Relaxed structures from a DFT study of Fe on Zr's site in PbZrO3 (Pbam)

They can include metastable forms and reference structures, such as a clean host or a free molecule. Learned potentials proposed many of the starting structures, and made any amorphous part.

A periodic cell (1 Fe, 48 O, 16 Pb and 15 Zr atoms, charge -3, net moment 5 μB), relaxed in DD-RSH-CAM with forces of up to 0.14 eV/Å left:
80
Lattice="-5.9157 0 8.2202 5.9157 0 8.2202 0 11.8259 0" pbc="T T T"
O -0.238 9.08 1.836
O 0.205 2.664 1.959
Fe 1.363 4.489 2.062
O 0.255 6.354 2.125
Zr -1.443 7.454 2.09
O -0.021 11.781 2.4
Pb -1.582 4.357 3.688
Pb 1.697 7.268 3.802
Pb 1.141 1.715 3.866
O -1.269 1.737 4.137
O 1.574 4.182 4.114
O -1.621 7.603 4.13
O 1.278 10.058 4.142
Pb -1.062 10.395 4.247
O 2.966 5.898 5.935
O -2.932 0.011 6.043
O -3.016 5.971 5.976
O -0.057 11.729 5.968
O 0.02 5.895 6.145
O 3.037 11.769 6.081
Zr -1.513 1.491 6.173
Zr 4.355 1.5 6.187
O 3.059 2.986 6.195
Zr 1.457 4.465 6.195
Zr -1.39 7.297 6.22
O -3.112 8.775 6.165
Zr -4.311 10.393 6.206
Zr 1.594 10.395 6.16
O 0.166 2.833 6.427
O -0.164 8.952 6.387
O -2.849 2.995 6.526
O 2.842 8.794 6.489
Pb -1.082 10.201 8.143
O -1.174 1.237 8.243
O 4.687 1.262 8.234
Pb 1.142 1.704 8.237
O 4.176 7.083 8.247
O -1.755 7.28 8.249
Pb 1.844 7.556 8.184
Pb 4.784 10.238 8.166
O -4.682 10.548 8.228
O 1.204 10.54 8.224
Pb -4.746 1.728 8.265
Pb -1.929 4.249 8.346
O 1.816 4.514 8.261
O -4.212 4.646 8.262
Pb 4.213 4.515 8.482
Pb -4.199 7.205 8.456
O 2.783 8.764 10.01
O 0.194 2.83 10.065
O -0.187 9.019 10.054
O -2.714 3.001 10.165
O -3.245 8.672 10.236
Zr -1.511 1.35 10.288
Zr 4.359 1.375 10.274
O 3.152 3.046 10.26
Zr 1.385 4.483 10.329
O -0.014 5.904 10.327
Zr -1.368 7.378 10.304
Zr -4.391 10.37 10.297
Zr 1.524 10.363 10.3
O -2.977 11.811 10.395
O 2.964 11.768 10.413
O 2.987 5.87 10.515
O 0.056 0.017 10.594
O -2.922 5.973 10.552
Pb -1.997 4.304 12.156
O -1.254 1.754 12.337
O 1.294 10.032 12.343
Pb 1.085 1.536 12.394
O 1.476 4.156 12.352
O -1.501 7.67 12.351
Pb -1.058 10.247 12.52
Pb 1.881 7.465 12.613
O 0.023 11.805 14.059
Zr 1.448 4.467 14.369
O 0.048 5.944 14.361
Zr -1.442 7.29 14.353
O -0.218 9.024 14.538
O 0.193 2.806 14.604

A periodic cell (48 O, 16 Pb and 16 Zr atoms), relaxed in HSE06:
80
Lattice="-5.9157 0 8.2202 5.9157 0 8.2202 0 11.8259 0" pbc="T T T"
O 0.189 2.833 1.814
O -0.175 8.982 1.825
Zr 1.41 4.462 2.056
Zr -1.417 7.368 2.065
O -0.006 5.909 2.191
O 0.016 0.016 2.385
Pb -1.855 4.422 4.033
Pb 1.113 1.445 4.095
O -1.314 1.809 4.108
O 1.644 4.101 4.106
Pb 1.846 7.395 4.132
O -1.636 7.723 4.11
O 1.323 10.02 4.116
Pb -1.119 10.29 4.216
O 0.039 0.032 5.808
O -2.921 5.888 5.825
O 2.985 5.892 5.806
O 0.048 5.947 6.041
O -2.896 11.772 6.029
O 2.992 11.801 6.023
Zr -1.541 1.464 6.158
Zr 4.383 1.461 6.159
Zr 1.418 4.448 6.155
Zr -1.404 7.343 6.168
Zr -4.371 10.393 6.167
Zr 1.56 10.379 6.169
O -3.206 8.686 6.305
O -0.245 9.051 6.321
O 0.164 2.851 6.402
O -2.798 3.055 6.416
O 3.13 3.063 6.393
O 2.74 8.714 6.372
O -1.184 1.183 8.222
O 4.728 1.181 8.219
Pb -4.762 1.588 8.228
Pb 1.166 1.58 8.222
Pb -1.8 4.339 8.209
Pb 4.119 4.33 8.228
O -4.14 4.738 8.219
O 1.768 4.706 8.218
O 4.151 7.118 8.217
O -1.773 7.152 8.213
Pb -4.133 7.479 8.234
Pb 1.801 7.486 8.245
Pb 4.753 10.241 8.233
Pb -1.171 10.261 8.235
O -4.712 10.588 8.213
O 1.176 10.613 8.214
O 2.788 8.758 10.034
O 0.21 2.809 10.074
O -2.757 3.096 10.053
O 3.167 3.092 10.078
O -3.146 8.736 10.071
O -0.182 8.996 10.054
Zr -1.556 1.442 10.275
Zr 4.371 1.435 10.279
Zr 1.404 4.482 10.274
Zr -1.42 7.379 10.283
Zr -4.382 10.361 10.287
Zr 1.542 10.362 10.281
O -2.967 0.001 10.406
O 2.924 0.026 10.4
O -0.03 5.895 10.386
O -0.002 0.004 10.624
O -2.965 5.922 10.621
O 2.967 5.901 10.598
Pb 1.113 1.492 12.25
O -1.321 1.818 12.326
O 1.642 4.107 12.328
Pb -1.853 4.42 12.295
O -1.634 7.728 12.331
O 1.319 10.002 12.326
Pb 1.836 7.449 12.445
Pb -1.115 10.322 12.373
O 0.033 0.018 14.032
O 0.053 5.958 14.251
Zr 1.419 4.454 14.379
Zr -1.413 7.354 14.385
O 0.167 2.858 14.632
O -0.223 9.024 14.57

A periodic cell (48 O, 16 Pb and 16 Zr atoms), relaxed in DD-RSH-CAM with forces of up to 0.15 eV/Å left:
80
Lattice="-5.9157 0 8.2202 5.9157 0 8.2202 0 11.8259 0" pbc="T T T"
O 0.209 2.83 2.027
O -0.001 5.926 2.026
O -0.219 9.001 2.026
Zr 1.403 4.5 2.081
Zr -1.432 7.332 2.076
O -0.01 0.009 2.401
Pb 1.068 1.496 4.114
O -1.314 1.757 4.118
Pb -1.817 4.089 4.071
O 1.732 4.436 4.121
O -1.744 7.391 4.121
Pb 1.783 7.753 4.074
O 1.311 10.075 4.122
Pb -1.097 10.329 4.162
O -0.009 0.003 5.817
O 2.937 0.02 6.111
Zr 1.393 4.492 6.145
Zr -1.429 7.343 6.148
O -3.194 8.733 6.146
O -2.937 11.809 6.111
Zr -1.559 1.438 6.191
Zr 4.387 1.411 6.179
O 0.217 2.818 6.207
O -2.754 3.093 6.151
O 3.184 3.116 6.158
O 2.715 8.727 6.178
O -0.244 9.024 6.192
Zr -4.391 10.429 6.184
Zr 1.543 10.419 6.188
O 0.002 5.934 6.256
O -2.964 5.921 6.528
O 2.947 5.915 6.522
Pb 4.04 4.384 8.142
Pb 1.873 7.417 8.143
O -1.217 1.462 8.227
O 4.674 1.487 8.229
Pb -4.781 1.846 8.219
Pb 1.152 1.835 8.214
O -4.267 4.179 8.234
O 1.635 4.167 8.229
Pb -1.89 4.441 8.21
Pb -4.061 7.439 8.195
O -1.646 7.681 8.231
O 4.255 7.657 8.227
Pb -1.171 10.015 8.212
Pb 4.765 9.987 8.217
O -4.692 10.359 8.226
O 1.201 10.362 8.223
O -2.962 5.923 9.952
O 2.945 5.917 9.985
O -0.026 5.907 10.222
Zr -1.57 1.435 10.251
Zr 4.364 1.426 10.256
O 0.236 2.798 10.274
O -2.745 3.095 10.32
O 3.159 3.085 10.342
Zr 1.418 4.524 10.292
Zr -1.425 7.341 10.299
O -3.188 8.741 10.319
O 2.742 8.757 10.326
O -0.243 9.033 10.271
Zr -4.397 10.41 10.259
Zr 1.548 10.391 10.251
O 2.915 0.036 10.363
O -2.956 11.816 10.355
O -0.009 0.007 10.647
Pb 1.092 1.514 12.199
O -1.323 1.755 12.335
Pb -1.813 4.083 12.342
O 1.724 4.439 12.336
O -1.757 7.398 12.338
Pb 1.798 7.75 12.332
O 1.298 10.086 12.338
Pb -1.092 10.331 12.256
O -0.013 0.003 14.097
Zr 1.406 4.483 14.367
Zr -1.411 7.346 14.362
O -0.217 8.992 14.448
O 0.186 2.856 14.469
O -0.01 5.912 14.458
